VCuSi2 in P63/mmc | r2SCAN meta-GGA | total magnetic moment per atom 0.00 Bohr magnetons per atom
Ti-Mo-Fe compound Ti<sub>2</sub>MoFe<sub>6</sub> in P-62m, #189 | r2SCAN meta-GGA | total magnetic moment per atom 1.41 Bohr magnetons per atom
Ca<sub>3</sub>O<sub>12</sub>Se<sub>3</sub> in P1, #1 | r2SCAN meta-GGA | total magnetic moment per atom 0.00 Bohr magnetons per atom
silver bismuth fluoride (AgBiF<sub>4</sub>) in I4<sub>1</sub>/amd, #141 | r2SCAN meta-GGA | mass per unit volume 7.18 g/cc | formation energy with respect to competing phases 17 meV per atom | atomisation energy per atom 3.56 eV atom⁻¹
calcium cyanamide (CaCN<sub>2</sub>) in R-3m, #166 | HSE06 hybrid DFT | calculated min. direct gap 5.64 eV
Zr3NbMo4N8 in Pm | r2SCAN meta-GGA | total magnetic moment per atom 0.00 Bohr magnetons per atom
layered double perovskite BaCo<sub>2</sub>LaO<sub>6</sub> | r2SCAN meta-GGA | total magnetic moment per atom 0.47 Bohr magnetons per atom [observed: saturation moment per atom 0.4 μB (5 K, SQUID magnetometry)]
yttrium indium nitride (YIn<sub>2</sub>N<sub>3</sub>) in Pnma, #62 | r2SCAN meta-GGA | E<sub>f</sub> -0.61 eV atom⁻¹
Cr2InAs3 in P-6m2 | r2SCAN meta-GGA | total magnetic moment per atom 0.00 Bohr magnetons per atom
LiZr10CoPd10Pb10 in C222 | DFT (PBEsol) (remark: the magnetic order is undecided) | site magnetic moment (max.) 1.04 μB | μ<sub>0M</sub> 0.00 T | magnitude of the spin polarization at the Fermi level 0.00 % | FM stabilisation energy against the most favourable competing order -2 meV per magnetic atom
gallium molybdenum oxide (GaMoO<sub>3</sub>) in R-3, #148 | the RPA on the spins' coupling (on r2SCAN+U's orbitals) | FM stabilisation energy in the random-phase approximation (RPA) -503 meV per magnetic atom
Hf2WO7 in P-1 | r2SCAN meta-GGA | calculated bandgap energy 3.38 eV